{"formula": "CsLaP4O12", "sg": "P21", "xc": "r²SCANh", "volume [Å³ per atom]": 16.4, "lab value": "volume = 16.23 Å³/atom (293 K, diffraction)"}
{"formula": "hcp cadmium", "xc": "r²SCAN", "volume [Å³ per atom]": 22.0, "lab value": "volume = 21.59 Å³/atom (diffraction)"}
{"formula": "Co2FeGa", "sg": "Fm-3m", "xc": "revTPSS", "volume [Å³ per atom]": 11.2, "lab value": "volume = 11.80 Å³/atom (diffraction)"}
{"formula": "cesium hexafluorohafnate", "sg": "P-3m1", "xc": "optB88-vdW", "volume [Å³ per atom]": 19.4, "lab value": "volume = 19.65 Å³/atom (diffraction)"}
{"formula": "Ga4Pb4GeS12", "sg": "P-42_1c", "xc": "LAK", "volume [Å³ per atom]": 25.5, "lab value": "volume = 23.43 Å³/atom (293 K, diffraction)"}
{"formula": "Ni3Ti-type Pd3Ti", "xc": "BEEF-vdW", "volume [Å³ per atom]": 15.4, "lab value": "Pd3Ti (Pm-3m): volume = 13.94 Å³/atom (diffraction)"}
{"formula": "B2 AuY", "xc": "r²SCAN+D3", "volume [Å³ per atom]": 22.6, "lab value": "volume = 22.54 Å³/atom (diffraction)"}
{"formula": "corundum-type Mg4Ta2O9", "sg": "P-3c1", "xc": "HSE06", "volume [Å³ per atom]": 10.8, "lab value": "volume = 10.82 Å³/atom (diffraction)"}